Computed values

Task: estimate the HSE06@PBE result for MgZn2O3 in Cm (Cm order with 50% unlike pairs).
Answer: calculated band gap 3.39 eV
Experiment gives MgZn2O3 (alloy, P63mc) a band gap of 3.99 eV (film, optical transmission).

Task: estimate the DFT-PBE result for Al₃Cu in #123 (remark: doubtful).
Answer: mean Fermi velocity 10.20 10⁵ m/s

Task: estimate the DFT-PBE result for MnCoLuO₄ in #160 ((0001)-plane biaxial strain: -4.5%).
Answer: strain normal to the (0001) plane 4.529 %

Task: estimate the DFT (r2SCAN) result for MoP (molybdenum phosphide) in #187 ((101̄0)-plane biaxial strain: +2%).
Answer: density of states within about 0.2 eV of the Fermi level 0.376 states/eV per atom, mean Fermi velocity 6.322 10⁵ m/s, energy relative to the unstrained cell 16.30 meV/atom and mean in-plane stress, positive in tension 9.035 GPa

Task: estimate the PET-OMAD-S (machine-learned potential) result for willemite-II silicon nitride ((111)-plane biaxial strain: +1.2%).
Answer: volume 9.8 Å³/atom
In the lab, unstrained Si3N4 (P63/m) shows a volume of 10.39 Å³/atom (200 K, diffraction).

Q: What does hybrid DFT (HSE06) give for a sheet of Sc2Se2Te (on the lattice of Ga2Se2Te)?
A: The calculated band gap is 1.05 eV.

Q: What does DFT-PBE give for AsAlNSb in #156 (remark: doubtful)?
A: The density of states within about 0.2 eV of the Fermi level is 0.099 states/eV per atom.

Task: estimate the PW91 result for Hf₃CN₂ in #164 (cell parameters taken from Ti₃CN₂).
Answer: calculated band gap 0.00 eV

Task: estimate the hybrid DFT (HSE06) result for Sr2In2O5 in Ima2 (on the lattice of Ba2In2O5).
Answer: calculated band gap 2.07 eV

Q: What does r2SCAN+rVV10 give for Hf2SnSiO8 in P-1?
A: The calculated smallest direct gap is 3.618 eV.

Q: What does DFT (r2SCAN) give for LuS (lutetium monosulfide) in #216?
A: The density of states within about 0.2 eV of the Fermi level is 0.445 states/eV per atom, the mean Fermi velocity is 6.406 10⁵ m/s and the energy relative to the rocksalt structure is 383.3 meV/atom.

Q: What does PET-OMAD-S (machine-learned potential) give for ordered Cd₀.₅Zn₀.₅S₀.₂₅Te₀.₇₅ in #8 (remark: without LO-TO splitting)?
A: The highest zone-center phonon frequency is 264 cm-1.

Task: estimate the SevenNet-0+D3(BJ) (machine-learned potential) result for LaInO3 in R-3c.
Answer: formation energy -2.60 eV/atom

Task: estimate the GFN1-xTB (tight binding) result for ordered Sn₀.₁₂₅Si₀.₈₇₅ in #6 ((100)-plane biaxial strain: -0.75%).
Answer: volume 22.7 Å³/atom

Task: estimate the optB88-vdW result for Ni₁₂Lu₂P₇ in #174 ((0001)-plane biaxial strain: +4.5%).
Answer: density of states within about 0.4 eV of the Fermi level 0.568 states/eV per atom

Task: estimate the PBE+U result for Ba2ZrSnO6 in P4/mmm.
Answer: calculated band gap 3.18 eV
Experiment gives BaZr0.5Sn0.5O3 (alloy, Pm-3m) a band gap of 4.2 eV (UV-vis diffuse reflectance at room temperature).

Task: estimate the vdW-DF-cx result for Al₂YLaO₆ in #155 (uniaxial strain ε = +1.2% along [0001]) (remark: doubtful).
Answer: hole mass (harmonic mean over directions) 1.681 m_e

Q: What does PBE+U give for AgV2TiF11 in C2/m?
A: The lattice constant a is 8.752 Å, the lattice constant b is 7.008 Å, the lattice constant c is 7.325 Å and the β of the conventional cell is 112.0 °.

Task: estimate the DFT (LDA) result for SrFeSO2 in P4/mmm.
Answer: density of states within about 0.2 eV of the Fermi level 0.384 states/eV per atom, spin polarisation near the Fermi level -45.89 % and largest spin moment on one atom 2.634 μB

Task: estimate the r2SCAN+D3(BJ)+SOC result for AgIr₈La₃ in #160.
Answer: density of states within about 0.4 eV of the Fermi level 0.733 states/eV per atom

Task: estimate the MS2 result for CdZnAl4O8 in F-43m (remark: doubtful).
Answer: hole mass (harmonic mean over directions) 0.887 m_e

Q: What does DFT-PBE give for ordered CsCl₀.₂₅Br₀.₇₅ in #65 (-1.5% equibiaxial strain in (001), other strain components zero) (remark: doubtful)?
A: The hole mass (harmonic mean over directions) is 1.621 m_e.

Q: What does DFT-PBEsol give for a sheet of GaSe?
A: The mean in-plane Young's modulus of the sheet is 71.16 N/m.

Q: What does DFT-PBE give for WNbTa₂O₈ in #10?
A: The volume is 11.8 Å³/atom.